[GGA-PBEsol] AlIn2S4 (space group I-4, no. 82): volume = 25.1 Å³/atom
[PET-OMat-S+D3(BJ) (machine-learned potential)] SiCl3 (space group R-3, no. 148), at a pressure of 1 GPa: volume = 26.5 Å³/atom
[GGA-PBEsol] Mn5Ni (space group P63/mmc): volume = 11.1 Å³/atom
[SevenNet-0 (machine-learned potential)] FeV3Nb2 (space group R-3m, no. 166), (0001) biaxial strain, ε = -1.6%: energy relative to the unstrained cell = 4.780 meV/atom, mean in-plane stress, positive in tension = -3.176 GPa
[PET-OMAD-S (machine-learned potential)] W2ZrTaC4 (space group P2/m, no. 10): shear modulus (Hill average) = 159.2 GPa, Young's modulus (Hill average) = 406.7 GPa, Poisson's ratio (Hill average) = 0.278, longitudinal speed of sound in a polycrystal = 6.285 km/s, transverse speed of sound in a polycrystal = 3.487 km/s, elastic Debye temperature = 521.4 K
[SevenNet-l3i5 (machine-learned potential)] ordered Hf0.5Zr0.5S (space group Pmma, no. 51) (remark: without LO-TO splitting): highest zone-center phonon = 358 cm-1
[GGA-PBEsol] ZnPb4SeTe4 (space group R3m, no. 160): hole mass (harmonic mean over directions) = 0.464 m_e
[r²SCAN] NiCoHfSi3 (space group R3m, no. 160), (0001) biaxial strain, ε = +1.5%: density of states within about 0.2 eV of the Fermi level = 0.331 states/eV per atom, energy relative to the unstrained cell = 5.499 meV/atom, mean in-plane stress, positive in tension = 4.035 GPa
[optB86b-vdW] MoV2Te6 (space group C2/m, no. 12), +0.75% uniaxial deformation along [100]: density of states within about 0.2 eV of the Fermi level = 0.425 states/eV per atom
[HSE] MnRb3O4 (space group I-42m, no. 121), at a pressure of 2 GPa: volume = 20.0 Å³/atom
[r²SCAN] Co2PtGe2 (space group P4/mbm, no. 127): formation energy = -0.06 eV/atom
[HSE06+D3] ordered BCl1.5I1.5 (space group P-6, no. 174): calculated band gap = 3.72 eV
[TASK] Pd3Cu5Co (space group Imm2, no. 44): calculated band gap = 0.00 eV
[r²SCAN] ZnSn2PbS4 (space group P2/m, no. 10): mean distance from the S site to its 6 nearest neighbours = 2.851 Å
[WC] Pt2MnTa (space group I4/mmm, no. 139): magnetic moment = 0.67 μB/atom
[HSE] Fe3Au5 (space group P2/m), on the lattice of Fe3Ir5: density of states within about 0.4 eV of the Fermi level = 0.405 states/eV per atom, largest spin moment on one atom = 3.213 μB
[GGA-PBEsol] Ce2PdIn8 (space group P4/mmm), at 4 GPa: calculated band gap = 0.00 eV [measured: Ce2PdIn8 (P4/mmm) at ambient pressure: band gap 0 eV (a metal, no gap)]
[HSE] SnPb4S3Se2 (space group I4/mmm, no. 139), -2% uniaxial deformation along [110]: calculated smallest direct gap = 0.398 eV, energy relative to the unstrained cell = 4.953 meV/atom, uniaxial stress, positive in tension = -2.963 GPa
[vdW-DF-cx] InIr7 (space group Fm-3m, no. 225): calculated band gap = 0.00 eV
[GGA-PBEsol] Ni3Mo (space group Pm-3n, no. 223): volume = 11.6 Å³/atom [measured: Ni3Mo (Pmmn): volume 11.90 Å³/atom (diffraction)]
[HSE06+D3] β-indium monoselenide, shear strain of +3.6% between the [1-100] and [11-20] directions: mean distance to the nearest neighbour = 2.631 Å, shortest distance from In to its first shell of neighbours = 2.631 Å, longest distance from In to its first shell of neighbours = 2.789 Å
[GGA-PBEsol] Cs4Ta3NbO12 (space group Im-3m): formation energy = -2.48 eV/atom
[r2SCAN+D3(BJ)] C4S6 (space group P2_1/c, no. 14), (010) biaxial strain, ε = -1%: volume = 19.0 Å³/atom [measured: unstrained C4S6 (P21/c): volume 19.62 Å³/atom (293 K, diffraction)]
[GGA-PBEsol] Zr2Mn2CGe2 (space group I4/mmm, no. 139): formation energy = -0.66 eV/atom